HSE06 hybrid DFT run on Sr2YTaO6 (I4/m) finished: calculated VBM–CBM gap = 5.47 eV; vs measured: Sr2YTaO6 (P21/c): optical gap = 4.7 eV (at room temperature, from the onset of optical absorption)